{"compound": "NbSiAs", "space_group": "P4/nmm", "method": "DFT (PBE)", "volume [Å³/atom]": 16.3, "lab value": "volume 16.04 Å³/atom (diffraction)"}
{"compound": "hexagonal hafnium diboride", "method": "DFT (PBE)", "volume [Å³/atom]": 10.0, "lab value": "volume 9.90 Å³/atom (diffraction)"}
{"compound": "bcc lithium", "system": "biaxial ε∥ = +1.6%, (001) plane", "method": "DFT (r2SCAN)", "volume [Å³/atom]": 21.0, "lab value": "unstrained Li (Im-3m): volume 21.05 Å³/atom (20 K, diffraction)"}
{"compound": "CsCl-type InRh", "space_group": "Pm-3m", "method": "MACE-MPA-0 (machine-learned potential)", "volume [Å³/atom]": 17.0, "lab value": "volume 16.32 Å³/atom (diffraction)"}
{"compound": "NaTl-type LiZn", "space_group": "Fd-3m", "method": "DFT (LDA)", "volume [Å³/atom]": 13.2, "lab value": "volume 15.14 Å³/atom (diffraction)"}
{"compound": "BN", "space_group": "F-43m", "system": "at 6 GPa", "method": "DFT (PBEsol)", "volume [Å³/atom]": 5.8, "lab value": "BN (F-43m) at ambient pressure: volume 5.91 Å³/atom (diffraction)"}
{"compound": "vacancy-ordered double perovskite cesium tellurium iodide", "method": "DFT (PBEsol)", "volume [Å³/atom]": 43.4}
{"compound": "TaNb3", "space_group": "P4/mmm, No. 123", "method": "DFT (r2SCAN)", "volume [Å³/atom]": 18.0}
{"compound": "CaBe2P2", "space_group": "P-3m1, No. 164", "method": "DFT (r2SCAN)", "volume [Å³/atom]": 16.1}
{"compound": "rock-salt sodium bromide", "space_group": "Fm-3m, No. 225", "method": "DFT (PBEsol)", "volume [Å³/atom]": 26.1, "lab value": "volume 26.65 Å³/atom (305 K, diffraction)"}
{"compound": "ScYGaN3", "space_group": "P3m1, No. 156", "method": "DFT (PBEsol)", "volume [Å³/atom]": 11.6}
{"compound": "Nb2MoRu", "space_group": "P4/mmm", "method": "DFT (PBE)", "volume [Å³/atom]": 16.5}
{"compound": "GaAl2PAs2", "space_group": "P3m1, No. 156", "method": "GFN1-xTB (tight binding)", "volume [Å³/atom]": 22.2}
{"compound": "copper (Cu)", "system": "biaxial ε∥ = -0.8%, (001) plane", "method": "rVV10", "volume [Å³/atom]": 12.1, "lab value": "unstrained Cu (Fm-3m): volume 11.60 Å³/atom (diffraction)"}
{"compound": "Al4SbAs3", "space_group": "P-43m, No. 215", "method": "DFT (LDA)", "volume [Å³/atom]": 23.8}
{"compound": "B3 beryllium telluride", "system": "biaxial ε∥ = +1.2%, (110) plane", "method": "GFN1-xTB (tight binding)", "volume [Å³/atom]": 21.8}
{"compound": "gold (Au)", "method": "DFT (LDA)", "volume [Å³/atom]": 16.9, "lab value": "volume 16.88 Å³/atom (293 K, diffraction)"}
{"compound": "vacancy-ordered double perovskite rubidium hexachlorostannate", "method": "MACE-MPA-0 (machine-learned potential)", "volume [Å³/atom]": 31.5, "lab value": "volume 28.94 Å³/atom (diffraction)"}
{"compound": "rhodium diselenide (RhSe2)", "space_group": "P4_2/mnm, No. 136", "method": "DFT (PBE)", "volume [Å³/atom]": 21.8, "lab value": "RhSe2 (Pa-3): volume 17.84 Å³/atom (diffraction)"}
{"compound": "hexagonal molybdenum phosphide", "system": "at p = 4 GPa", "method": "DFT (PBE)", "volume [Å³/atom]": 14.3, "lab value": "MoP (P-6m2) at ambient pressure: volume 14.35 Å³/atom (diffraction)"}
{"compound": "wurtzite ZnSe", "space_group": "P63mc", "method": "DFT (PBEsol)", "volume [Å³/atom]": 22.3, "lab value": "volume 22.39 Å³/atom (diffraction)"}
{"compound": "cesium potassium antimonide (CsK2Sb)", "space_group": "Fm-3m, No. 225", "system": "at p = 1.5 GPa", "method": "PET-OMat-S+D3(BJ) (machine-learned potential)", "volume [Å³/atom]": 36.1}
{"compound": "MgHgS2", "space_group": "P-4m2, No. 115", "system": "biaxial ε∥ = -1%, (001) plane", "method": "PBE+D3", "volume [Å³/atom]": 24.2}
{"compound": "NaCl-type lanthanum monoselenide", "method": "DFT (PBEsol)", "volume [Å³/atom]": 27.2, "lab value": "volume 27.65 Å³/atom (diffraction)"}